Computed values

HSEsol gives Zr3MgN (space group Pmmm) a density of states within about 0.4 eV of the Fermi level of 0.430 states/eV per atom. r²SCAN+SOC gives the point defect Ti(Zr) in Ga2IrZr (space group Cmcm) (substituted fraction x = 1/8) a density of states within about 0.4 eV of the Fermi level of 0.424 states/eV per atom. r²SCAN+SOC gives a neutral Pd vacancy in PdAu2In (space group P4/mmm) (32-atom cell) a density of states within about 0.4 eV of the Fermi level of 0.371 states/eV per atom. PBEsol gives the point defect N(i)^0 in In5MgSe8 (space group I-4m2) (simulation box of 28 atoms) (remark: doubtful: it relaxed to a cell whose proportions differ from the given one's by over 8%) a density of states within about 0.4 eV of the Fermi level of 0.136 states/eV per atom. PBEsol predicts that the point defect Sn(Ti) (site 1 of 4) in V3Ti4C3N4 (space group R3m) (x_Sn = 25%) has a density of states within about 0.4 eV of the Fermi level of 0.454 states/eV per atom. HSEsol gives Fe substituting for Ru in Sc2RuAgC (space group P4/mmm) (1 in 6) a density of states within about 0.4 eV of the Fermi level of 0.389 states/eV per atom, a spin polarisation near the Fermi level of -5.83 %, a net spin moment of the cell of 1.629 μB and a largest spin moment on one atom of 2.326 μB. r2SCAN gives La substituting for Sr (4-fold site) in Sr5Ge3 (space group I4/mcm) (5% La) (remark: doubtful: the average over energy may be far from the value at the Fermi level itself, and can even change the other way) a density of states within about 0.4 eV of the Fermi level of 0.333 states/eV per atom. HSE06 predicts that a neutral Mg vacancy in Mg2Au9Zn (space group P4/mmm) (24-atom cell) has a density of states within about 0.4 eV of the Fermi level of 0.249 states/eV per atom. PBEsol+SOC predicts that rock salt mercury telluride (space group Fm-3m) has a density of states within about 0.4 eV of the Fermi level of 0.540 states/eV per atom. HSE06 predicts that the point defect V(Ti)^0 in BiPdTi6 (space group Pm-3) (simulation box of 32 atoms) has a density of states within about 0.4 eV of the Fermi level of 0.762 states/eV per atom. optB88-vdW predicts that the point defect Bi(Ta) in TaTi2ZrN4 (space group P2/m) (substituted fraction x = 1/4) has a density of states within about 0.4 eV of the Fermi level of 0.412 states/eV per atom. MVS predicts that Rh2AsBi (space group P2_1/c) has a density of states within about 0.4 eV of the Fermi level of 0.518 states/eV per atom. r2SCAN gives a neutral Xe interstitial in Sr2AuGa4Ge3 (space group P-4m2) (40-atom cell) a density of states within about 0.4 eV of the Fermi level of 0.274 states/eV per atom. vdW-DF3-opt2 predicts that the point defect Pb(Ta) in tantalum disilicide (TaSi2) (space group P3_212) (substituted fraction x = 1/9) has a density of states within about 0.4 eV of the Fermi level of 0.321 states/eV per atom. vdW-DF-cx predicts that the point defect Se(B) in FeW2B2 (space group P4/mbm) (substituted fraction x = 1/12) has a density of states within about 0.4 eV of the Fermi level of 0.583 states/eV per atom, a spin polarisation near the Fermi level of -25.19 %, a net spin moment of the cell of 8.746 μB and a largest spin moment on one atom of 1.630 μB. OFR2 gives the point defect Ru(Hf) in Hf2Ge (space group I4/mcm) (substituted fraction x = 1/16) a density of states within about 0.4 eV of the Fermi level of 0.500 states/eV per atom. MS1 predicts that Au5SiSb (space group P4/mmm) (remark: doubtful) has a density of states within about 0.4 eV of the Fermi level of 0.269 states/eV per atom. r²SCAN+rVV10 gives Heusler TiCo2Al (space group Fm-3m) a density of states within about 0.4 eV of the Fermi level of 0.347 states/eV per atom, a spin polarisation near the Fermi level of 85.85 % and a largest spin moment on one atom of 0.808 μB. When it is measured, the ordered moment is 0.35 μB (for Co). HSE06 predicts that P substituting for Ge (site 4 of 6) in Ge3C4 (space group Cm) (1 in 18) has a density of states within about 0.4 eV of the Fermi level of 0.122 states/eV per atom. r²SCAN+SOC gives the point defect Zr(Y) in Ni5YB2 (space group Immm) (substituted fraction x = 1/4) a density of states within about 0.4 eV of the Fermi level of 0.511 states/eV per atom. r2SCAN predicts that the point defect V(Tc)^0 in TcCs2Cl4I2 (space group I4/mmm) (simulation box of 36 atoms) has a density of states within about 0.4 eV of the Fermi level of 0.634 states/eV per atom. optB86b-vdW gives the point defect Pt(Ir) in NiAs-type IrSb (substituted fraction x = 1/24) a density of states within about 0.4 eV of the Fermi level of 0.487 states/eV per atom. r2SCAN predicts that the point defect V(Pt)^0 (site 4 of 5) in GaPd3Pt12 (space group P4/mmm) (simulation box of 32 atoms) has a density of states within about 0.4 eV of the Fermi level of 1.149 states/eV per atom. HSE06 gives Ag substituting for Nb in NbIr (space group P4/mmm) (1 in 16) a density of states within about 0.4 eV of the Fermi level of 0.623 states/eV per atom. PBEsol gives the point defect V(Zr)^0 (site 3 of 3) in Zr5CN4 (space group Immm) (simulation box of 30 atoms) a density of states within about 0.4 eV of the Fermi level of 0.262 states/eV per atom. r²SCAN+SOC gives the point defect V(Ag)^0 (next to 9 Ag and 3 Cu) in Cu3Ag4 (space group R-3m) (simulation box of 28 atoms) a density of states within about 0.4 eV of the Fermi level of 0.275 states/eV per atom. optPBE-vdW gives TaV4Pd (space group Cmmm) a density of states within about 0.4 eV of the Fermi level of 1.048 states/eV per atom and an energy of mixing from V5Pd and Ta5Pd in the Cmmm structure of 20.66 meV/atom. r²SCAN+rVV10 gives Al3NiPt2 (space group P4/mmm) a density of states within about 0.4 eV of the Fermi level of 0.346 states/eV per atom. HSE06 gives the point defect N(C) in cubic niobium carbide (substituted fraction x = 1/27) a density of states within about 0.4 eV of the Fermi level of 0.289 states/eV per atom. HSE06 gives RhZr6As2 (space group P31m) a density of states within about 0.4 eV of the Fermi level of 0.596 states/eV per atom. vdW-DF-C09 predicts that the point defect V(Cu)^0 in PtCuSb (space group F-43m) (simulation box of 24 atoms) has a density of states within about 0.4 eV of the Fermi level of 0.500 states/eV per atom. r2SCAN predicts that the point defect Se(Ni)^0 (10-fold site) in a sheet of AlNi5Se2 (simulation box of 32 atoms) has a density of states within about 0.4 eV of the Fermi level of 0.541 states/eV per atom.